First-principles data

Q: What does MACE-MPA-0 (machine-learned potential) give for tetragonal W$_2$TaTi (P4mm)?
A: The volume is 17 Å³ per atom.

Task: estimate the GFN1-xTB (tight binding) result for cubic BAs (F-43m).
Answer: volume 13 Å³ per atom
When BAs (F-43m) is measured, the volume is 13.63 Å³/atom (diffraction).

Q: What does PBEsol+D3(BJ) give for zinc-blende BP (F-43m) (+2.4% biaxial strain in the (001) plane)?
A: The volume is 12 Å³ per atom.
Experiment gives unstrained BP (F-43m) a volume of 11.68 Å³/atom (diffraction).

Task: estimate the WC result for calcite-type lutetium borate.
Answer: volume 11 Å³ per atom
Measurements on it find a volume of 11.31 Å³/atom (diffraction).

Task: estimate the DFT (PBEsol) result for tetragonal Pb$_2$SnLa (P4/mmm).
Answer: volume 28 Å³ per atom

Task: estimate the DFT (PBEsol) result for thallium indium disulfide-II.
Answer: volume 23 Å³ per atom
In the lab, it shows a volume of 23.39 Å³/atom (diffraction).

Task: estimate the rev-vdW-DF2 result for tetragonal B$_2$NAs (P-4m2) (under 6 GPa pressure).
Answer: volume 9 Å³ per atom

Task: estimate the MACE-MPA-0 (machine-learned potential) result for cubic AlCu$_2$Ru (Fm-3m).
Answer: volume 13 Å³ per atom

Task: estimate the DFT (PBEsol) result for trigonal MoTiGe (P3m1).
Answer: volume 16 Å³ per atom

Task: estimate the EAM (force field) result for B2 cobalt aluminide (-0.5% (001) biaxial strain).
Answer: volume 13 Å³ per atom

Q: What does TPSS give for calcium oxide?
A: The volume is 14 Å³ per atom.
In the lab, it shows a volume of 13.92 Å³/atom (300 K, diffraction).

Task: estimate the DFT (PBE) result for tetragonal In$_2$BAs$_3$ (I-4m2).
Answer: volume 24 Å³ per atom

Task: estimate the SevenNet-l3i5 (machine-learned potential) result for WC-type niobium nitride.
Answer: volume 11 Å³ per atom
Experiment gives NbN (P-6m2) a volume of 10.44 Å³/atom (diffraction).

Task: estimate the DFT (PBE) result for potassium chloride.
Answer: volume 32 Å³ per atom
Experimentally, it has a volume of 31.15 Å³/atom (diffraction).

Q: What does DFT (PBEsol) give for cubic titanium disilicide (Fm-3m)?
A: The volume is 17 Å³ per atom.
Experiment gives TiSi2 (Fddd) a volume of 14.14 Å³/atom (diffraction).

Q: What does PET-OMat-S (machine-learned potential) give for TiMoN (I41md)?
A: The volume is 12 Å³ per atom.

Task: estimate the PET-OMat-S (machine-learned potential) result for antifluorite Li2S (Fm-3m).
Answer: volume 15 Å³ per atom
In experiments on it, the volume is 15.62 Å³/atom (diffraction).

Q: What does DFT (PBE) give for hexagonal Ti$_2$CIn (P6$_3$/mmc)?
A: The volume is 15 Å³ per atom.

Q: What does PET-OMAD-S+D3(BJ) (machine-learned potential) give for tetragonal B$_2$AsSb (P-4m2) (-2.25% (001) biaxial strain)?
A: The volume is 15 Å³ per atom.

Task: estimate the MACE-MPA-0 (machine-learned potential) result for SrGa4 (I4/mmm).
Answer: volume 22 Å³ per atom
In experiments on it, the volume is 21.19 Å³/atom (diffraction).

Task: estimate the DFT (PBEsol) result for tetragonal ordered Ga$_{0.5}$Al$_{0.5}$Sb (P-4m2) (under 6 GPa pressure).
Answer: volume 26 Å³ per atom

Q: What does DFT (PBE) give for rhombohedral AlInO$_3$ (R3m) (+2.4% (0001) biaxial strain)?
A: The volume is 12 Å³ per atom.

Q: What does revPBE+D3(BJ) give for tetragonal ordered Ga$_{0.5}$Al$_{0.5}$N (P4/mmm) (uniaxial [110] strain of +1.5%)?
A: The volume is 9 Å³ per atom.

Task: estimate the DFT (PBE) result for cubic ordered Zn$_{0.75}$Cd$_{0.25}$S (P-43m).
Answer: volume 21 Å³ per atom

Task: estimate the r2SCAN meta-GGA result for rhombohedral TaNaN$_2$ (R-3m).
Answer: volume 12 Å³ per atom

Q: What does PET-OMAD-S (machine-learned potential) give for antifluorite lithium oxide (-1% (001) biaxial strain)?
A: The volume is 8 Å³ per atom.
As measured, unstrained Li2O (Fm-3m) has a volume of 8.19 Å³/atom (diffraction).

Task: estimate the PBE+D3(BJ) result for cubic strontium chloride.
Answer: volume 29 Å³ per atom
Measurements on it find a volume of 28.23 Å³/atom (diffraction).

Q: What does PET-OMAD-S (machine-learned potential) give for tetragonal Nb$_2$CuRu (P4/mmm)?
A: The volume is 15 Å³ per atom.

Task: estimate the PET-OMAD-S (machine-learned potential) result for diamond-cubic Ge (Fd-3m).
Answer: volume 23 Å³ per atom
In the lab, it shows a volume of 22.63 Å³/atom (diffraction).

Q: What does DFT (PBEsol) give for AlB2-type NbB2 (P6/mmm)?
A: The volume is 9 Å³ per atom.

Q: What does DFT (PBEsol) give for rhombohedral RbO$_3$Br (R3m) (+0.5% (0001) biaxial strain)?
A: The volume is 18 Å³ per atom.

Task: estimate the vdW-DF-C09 result for tetragonal ZnSr$_2$N$_2$ (I4/mmm).
Answer: volume 18 Å³ per atom
Experiment gives it a volume of 19.24 Å³/atom (diffraction).